Calculated properties

Cu2 Pt1 Rh1 (Cmmm) by HSE06 -> average volume per atom 13 Å3/atom
O2 Pd1 (P-3m1) by vdW-DF3-opt1 -> min. optical phonon freq. at Γ (imag. as negative) 491.8 cm-1
Ba2 O6 Ru1 Sn1 (P4/mmm) by HSE06 -> calculated energy gap 0.0 eV
Ag2 Pb1 Te4 Zn1 (I-42m) by LDA -> min. optical phonon freq. at Γ (imag. as negative) 33.30 cm-1
NS (P21/c), at 1.5 GPa by PET-OMat-S+D3(BJ) (machine-learned potential) (remark: doubtful: a label or description may not fit the structure that was computed) -> min. optical phonon freq. at Γ (imag. as negative) 115.5 cm-1
Cu1 La1 O1 S1 (P4/nmm) by GW (G₀W₀@r2SCAN) -> calculated min. direct gap 2.891 eV [experiment: band gap = 3.14 eV (tetragonal, direct)]
Al1 Ga1 N2 (R3m) by r2SCAN -> average volume per atom 11 Å3/atom
Cs2Ca2SbBi (P4mm) by HSE06 -> calculated min. direct gap 1.973 eV, G_Hill 9.27 GPa, modulus of elasticity (Hill average) 23.52 GPa, stiffness matrix element C11 36.68 GPa, stiffness matrix element C12 4.91 GPa, stiffness matrix element C13 11.11 GPa
Ag2 As2 La1 (P-3m1), at the lattice parameters of Mg2LaAs2 by PBEsol -> resistivity ρ at 300 K 29 micro-ohm cm
P1 Sc4 Se3 (Pm-3m) by r2SCAN (remark: without LO-TO splitting) -> maximum zone-center phonon frequency (no LO-TO splitting) 284 cm-1
LiAuH2 (R-3m) by HSE06 -> calculated min. direct gap 1.113 eV
O8 Pt1 Se2 (C2/m) by optB88-vdW -> electron band mass 1.81 m0
Be1 Cu2 S4 Si1 (I-42m), +3% (100) biaxial strain, out-of-plane dimension fixed by r2SCAN+D4 -> ε(0) 9
HfTiMnCo (P4mm) by PET-OMat-S (machine-learned potential) -> bulk modulus K 165 GPa
Mo1 Pt4 (I4/m) by SCAN (remark: doubtful: it includes the strain energy of another functional's geometry) -> formation energy -0.3 eV/atom
Ti2AgAl3 (P3m1) by PBEsol -> DOS near EF (about ±0.2 eV) 0.723 states/eV per atom, G_Hill 36.67 GPa, modulus of elasticity (Hill average) 98.51 GPa, stiffness matrix element C11 150.4 GPa, stiffness matrix element C12 88.87 GPa, stiffness matrix element C13 59.33 GPa
As2 Bi1 La3 (P-3m1), at the lattice parameters of Y3As2Bi by PBEsol -> min. optical phonon freq. at Γ (imag. as negative) 92.83 cm-1
Br3 Cl1 Pt1 (Cc) by HSE06+D3(BJ) -> formation energy -0.5 eV/atom
Ir4Cu3 (R3) by HSE06 -> DOS near EF (about ±0.2 eV) 0.676 states/eV per atom
Ti4GeC2Sb (P-6m2) by OFR2 -> DOS near EF (about ±0.2 eV) 0.555 states/eV per atom
Mo1 Nb3 Ru4 (P4/mmm) by r2SCAN+SOC -> average volume per atom 16 Å3/atom
Co1 Ir1 Mo2 Ru2 Si6 (Fmm2), +3.6% shear, axes [010] and [001] by PBEsol (remark: without LO-TO splitting) -> maximum zone-center phonon frequency (no LO-TO splitting) 380 cm-1
Al2 In1 N4 Y1 (I-4), +1.5% isotropic strain within the (001) plane by HSE06 -> average volume per atom 13 Å3/atom
Al1 Pd1 Rh1 Zn1 (P4mm) by HISS -> min. optical phonon freq. at Γ (imag. as negative) 126.0 cm-1
B1 ZnSe by r2SCAN (remark: without LO-TO splitting) -> maximum zone-center phonon frequency (no LO-TO splitting) 52 cm-1 [experiment: ZnSe (zinc blende, F-43m): highest zone-centre phonon = 205 cm⁻¹ (powder, 300 K, Raman scattering)]
Mo1 Nb1 Ni4 Si6 (Pm) by r2SCAN -> formation energy -0.3 eV/atom
Al4 As2 In1 P3 (R3m) by PBEsol -> formation energy -0.4 eV/atom
Ti2ZnAl3 (P63/mmc) by r2SCAN+D3(BJ)-ATM+SOC -> average volume per atom 15 Å3/atom
Al2 S4 Te1 (C2/m), at the lattice parameters of Ga2TeS4 by RS-DDH+SOC -> calculated min. direct gap 2.912 eV
Hf5 S3 Se5 Te2 (P3m1) by r2SCAN+D3(BJ) (remark: without LO-TO splitting) -> maximum zone-center phonon frequency (no LO-TO splitting) 311 cm-1
Pb1 Te2 Zn1 (P3m1) by r2SCAN (remark: doubtful: it includes the strain energy of another functional's geometry) -> formation energy -0.3 eV/atom
Ba1 O9 Sr2 Y4 (R3) by GAM (remark: doubtful: it includes the strain energy of another functional's geometry) -> E_mix (ref. Sr3Y4O9 and Ba3Y4O9, both R3) 1.817 meV/atom